formula, symmetry, system, functional, remark, result, experiment
GeSi₃, "P6̄m2, #187", -0.75% (112̄0) biaxial strain, PET-OMAD-S (machine-learned potential), -, wavenumber of the lowest-lying optical phonon at the Brillouin zone centre (negative if imaginary) 56.89 cm^-1, -
Br₄GeMg₄, "P4̄3m, #215", -, PBE+D3(BJ), doubtful, wavenumber of the lowest-lying optical phonon at the Brillouin zone centre (negative if imaginary) -89.01 cm^-1, -
δ′-niobium nitride, "P6₃/mmc, #194", uniaxially strained by -1% along [0001], optB88-vdW, -, wavenumber of the lowest-lying optical phonon at the Brillouin zone centre (negative if imaginary) 170.5 cm^-1, -
InN₃Y₂, "P3̄m1, #164", cell parameters taken from Sc₂InN₃, PBEsol, -, wavenumber of the lowest-lying optical phonon at the Brillouin zone centre (negative if imaginary) 139.8 cm^-1; direction-averaged optical dielectric constant 9.261; zero-frequency electronic refractive index (directional average) 3.043, -
Pt2AlO4, Fd-3m, -, r2SCAN, -, wavenumber of the lowest-lying optical phonon at the Brillouin zone centre (negative if imaginary) -432.9 cm^-1, -
yttrium orthoaluminate, "R3, #146", -, SevenNet-l3i5 (machine-learned potential), -, wavenumber of the lowest-lying optical phonon at the Brillouin zone centre (negative if imaginary) 157.9 cm^-1, -
GeMgO₆Sc₂, "P2₁/c, #14", under an applied pressure of 10 GPa, PBEsol, -, wavenumber of the lowest-lying optical phonon at the Brillouin zone centre (negative if imaginary) 108.5 cm^-1; direction-averaged optical dielectric constant 4.585; zero-frequency electronic refractive index (directional average) 2.141, -
Hf₂O₆Ti, "Immm, #71", -, SevenNet-l3i5 (machine-learned potential), -, wavenumber of the lowest-lying optical phonon at the Brillouin zone centre (negative if imaginary) -135.0 cm^-1, -
InGa5N5Sb, P3m1, -, MACE-MPA-0 (machine-learned potential), -, wavenumber of the lowest-lying optical phonon at the Brillouin zone centre (negative if imaginary) 25.87 cm^-1, -
GeN₈Si₅, "I4̄, #82", under an applied pressure of 4 GPa, PBEsol, -, wavenumber of the lowest-lying optical phonon at the Brillouin zone centre (negative if imaginary) 217.6 cm^-1; direction-averaged optical dielectric constant 4.854; zero-frequency electronic refractive index (directional average) 2.203; ne − no 0.000, -
GaAlN2, P3m1, +2% biaxial strain in the (11-20) plane, PBEsol, -, wavenumber of the lowest-lying optical phonon at the Brillouin zone centre (negative if imaginary) 178.9 cm^-1; direction-averaged optical dielectric constant 5.245; zero-frequency electronic refractive index (directional average) 2.290, "Al0.5Ga0.5N (alloy, P63mc): electronic permittivity 4.4 (film, in the basal plane, infrared ellipsometry)"
alpha-BeCl2, Ibam, +1% biaxial strain in the (100) plane, rVV10, -, wavenumber of the lowest-lying optical phonon at the Brillouin zone centre (negative if imaginary) 79.09 cm^-1, -
As2Os2O7, Fd-3m, -, SevenNet-0 (machine-learned potential), -, wavenumber of the lowest-lying optical phonon at the Brillouin zone centre (negative if imaginary) -285.7 cm^-1, -
GeSb2S2Te2, R3m, -, rVV10, -, wavenumber of the lowest-lying optical phonon at the Brillouin zone centre (negative if imaginary) 35.91 cm^-1, -
boron nitride, -, 2D sheet, LAK, -, wavenumber of the lowest-lying optical phonon at the Brillouin zone centre (negative if imaginary) 826.4 cm^-1, -
Bi₂InTl, "P3m1, #156", -, SevenNet-l3i5 (machine-learned potential), -, wavenumber of the lowest-lying optical phonon at the Brillouin zone centre (negative if imaginary) 16.97 cm^-1, -